DFT results

crystal  symmetry  measured  method  remark  highest phonon wavenumber at q = 0 (without LO–TO splitting) [cm^-1]
BiNbO4  P2/c  BiNbO4 (Pnna): highest zone-centre phonon = 894 cm⁻¹ (powder, Raman scattering at room temperature)  DFT (PBE)  without LO-TO splitting  718
RuNiAgAl2  I4mm  -  PET-OMat-S (machine-learned potential)  without LO-TO splitting  335
Ge3STe2  Cm  -  SevenNet-0 (machine-learned potential)  doubtful: it relaxed to a cell whose proportions differ from the given one's by over 8%; without LO-TO splitting  240
ordered Zn0.75Cd0.25Cl2  R-3m  -  PET-OMat-S+D3(BJ) (machine-learned potential)  without LO-TO splitting  258
EuIn2Bi2  P-3m1  -  DFT (PBEsol)  without LO-TO splitting  117
GeSn2N4  P21/m  -  MACE-MPA-0 (machine-learned potential)  without LO-TO splitting  747
InGaSb2  P3m1  -  DFT (PBEsol)  without LO-TO splitting  205
LaYSi  I4/mmm  -  PET-MAD-S 1.6 (machine-learned potential)  without LO-TO splitting  249
TiIrO4  Cmmm  -  MACE-MPA-0 (machine-learned potential)  without LO-TO splitting  664
ZrTi2N3  Immm  -  DFT (PBE)  without LO-TO splitting  558
Sc4AlN5  C2/m  -  DFT (PBE)  without LO-TO splitting  640
RuCoGeSi  P21  -  MACE-MPA-0 (machine-learned potential)  without LO-TO splitting  375